Calculated properties

Formula  Symmetry  System  observed  Theory  Result
PbCdSeTe  P2/m  -  -  PET-OMat-S (machine-learned potential)  volume per atom 29.5 Å^3/atom
Cu₃VSe₄  Pmn2₁, No. 31  -  -  HSE06 hybrid DFT  computed minimum vertical band gap 0.993 eV
La₄NiPt₃Sn₂  Cm, No. 8  -1% (010) biaxial strain  -  LDA (VWN)  N(E) within ~0.2 eV of EF 0.736 states/eV per atom
Na₄HgP₂  R3̄m, No. 166  -  volume 26.32 Å³/atom (diffraction)  r2SCAN meta-GGA  volume per atom 26.0 Å^3/atom
Sr₂AuZn₂Sb₃  P6₃/mmc, No. 194  at 0.5 GPa  -  r2SCAN meta-GGA  volume per atom 27.6 Å^3/atom
EuSe₂  P4/nmm, No. 129  -  -  DFT (PBEsol)  N(E) within ~0.2 eV of EF 1.704 states/eV per atom; spin polarization near EF 89.82 %; largest on-site spin moment 6.326 μ_B
h-WO₃  P6/mmm, No. 191  +1% (112̄0) biaxial strain  unstrained WO3 (P21/c): smallest direct gap 3.5 eV (direct optical gap, photoelectrochemical)  DD-RSH-CAM  computed minimum vertical band gap 2.705 eV
Cu₃Se₂  R32, No. 155  at 4 GPa  -  DFT (PBEsol)  N(E) within ~0.2 eV of EF 0.785 states/eV per atom